Calculated properties

According to DFT (r2SCAN), Al in Fm-3m (at 5 GPa) has a mean atomic volume of 15 A^3/atom. As measured, Al (Fm-3m) at ambient pressure has a volume of 16.41 Å³/atom (diffraction). At the DFT (LDA) level, tetragonal CaC₂ shows a mean atomic volume of 15 A^3/atom. Measurements on CaC2 (P-1) find a volume of 16.32 Å³/atom (diffraction). At the PET-OMAD-S (machine-learned potential) level, SrWS₄ in I4₁/a shows a mean atomic volume of 25 A^3/atom. At the vdW-DF-cx level, sphalerite-type CdSe (biaxially strained by +0.8% in the (001) plane) shows a mean atomic volume of 29 A^3/atom. When unstrained CdSe (P63mc) is measured, the volume is 28.05 Å³/atom (diffraction). According to DFT (r2SCAN), NbO in Pm3̄m has a mean atomic volume of 13 A^3/atom. In the lab, it shows a volume of 12.44 Å³/atom (diffraction). According to DFT-PBE, AlB2-type TaB₂ in P6/mmm has a mean atomic volume of 9 A^3/atom. As measured, it has a volume of 8.90 Å³/atom (diffraction). At the DFT (r2SCAN) level, RuAgCu₂ in P4/mmm shows a mean atomic volume of 13 A^3/atom. At the DFT-PBE level, Ti₂C in R3̄m shows a mean atomic volume of 13 A^3/atom. At the DFT-PBEsol level, GeSi3 in R3m shows a mean atomic volume of 21 A^3/atom. According to LAK, KTaO₃ in Pm3̄m has a mean atomic volume of 13 A^3/atom. In the lab, it shows a volume of 12.69 Å³/atom (298 K, diffraction). At the DFT-PBEsol level, zincblende SnGe (biaxially strained by +0.8% in the (001) plane) shows a mean atomic volume of 29 A^3/atom. According to PET-MAD-S 1.6 (machine-learned potential), ScInAl2N4 in R3m has a mean atomic volume of 10 A^3/atom. At the GFN1-xTB (tight binding) level, GaAlP₂ in P3m1 (uniaxial strain ε = +1% along [0001]) shows a mean atomic volume of 22 A^3/atom. At the DFT (r2SCAN) level, fluorite-type PtGa₂ (biaxially strained by -3% in the (110) plane) shows a mean atomic volume of 17 A^3/atom. In the lab, unstrained PtGa2 (Fm-3m) shows a volume of 17.21 Å³/atom (diffraction). According to DFT (r2SCAN), body-centered cubic Nb (under an applied pressure of 15 GPa) has a mean atomic volume of 17 A^3/atom. Experimentally, Nb (Im-3m) at ambient pressure has a volume of 18.56 Å³/atom (diffraction). At the DFT (r2SCAN) level, PtCoO2 in R-3m (+4.5% biaxial strain in the (0001) plane) shows a mean atomic volume of 11 A^3/atom. According to PET-OMAD-S (machine-learned potential), ThCr2Si2-type BaZn₂P₂ has a mean atomic volume of 21 A^3/atom. As measured, it has a volume of 21.37 Å³/atom (diffraction). According to DFT-PBE, altaite (PbTe) has a mean atomic volume of 35 A^3/atom. When it is measured, the volume is 29.18 Å³/atom (diffraction). According to optB88-vdW, LuPd2Sn in Fm-3m has a mean atomic volume of 19 A^3/atom. When it is measured, the volume is 18.34 Å³/atom (diffraction). At the DFT-PBEsol level, B₂AsSb in R3m (biaxially strained by +1.5% in the (112̄0) plane) shows a mean atomic volume of 16 A^3/atom. At the DFT (r2SCAN) level, Li₂CaGeO₄ in I4̄2m (biaxially strained by +1.5% in the (001) plane) shows a mean atomic volume of 11 A^3/atom. When unstrained Li2CaGeO4 (I-42m) is measured, the volume is 10.89 Å³/atom (diffraction). At the DFT (LDA) level, TaCo₂Al in P4/mmm shows a mean atomic volume of 12 A^3/atom. At the DFT (LDA) level, beta-HgS in F-43m shows a mean atomic volume of 25 A^3/atom. In experiments on it, the volume is 25.05 Å³/atom (diffraction). At the DFT (r2SCAN) level, Ba₂ZnN₂ in I4/mmm shows a mean atomic volume of 23 A^3/atom. Experiment gives it a volume of 22.51 Å³/atom (diffraction). According to DFT-PBE, WTaCSi in P3m1 has a mean atomic volume of 13 A^3/atom. According to DFT (LDA), AuIn₂ in Fm3̄m has a mean atomic volume of 23 A^3/atom. Experimentally, AuIn2 (Fm-3m) has a volume of 22.91 Å³/atom (diffraction). According to DFT-PBEsol, Li₄Mg₃ZnAs₄ in P4̄3m has a mean atomic volume of 19 A^3/atom. According to DFT (r2SCAN), Li₃Au in Fm3̄m (uniaxial strain ε = +1.5% along [001]) has a mean atomic volume of 15 A^3/atom. As measured, unstrained Li3Au (Fm-3m) has a volume of 15.64 Å³/atom (diffraction). At the PET-OMAD-S (machine-learned potential) level, CsCl-type MgPd in Pm-3m shows a mean atomic volume of 16 A^3/atom. In experiments on MgPd (Pm-3m), the volume is 15.78 Å³/atom (diffraction). According to MACE-MPA-0 (machine-learned potential), InGaP₂ in R3̄m has a mean atomic volume of 19 A^3/atom. At the DFT (LDA) level, NaInO₂ in R3̄m (uniaxial strain ε = +0.5% along [0001]) shows a mean atomic volume of 12 A^3/atom. According to PET-OMAD-S (machine-learned potential), HgTe in F-43m has a mean atomic volume of 35 A^3/atom. As measured, it has a volume of 34.01 Å³/atom (diffraction).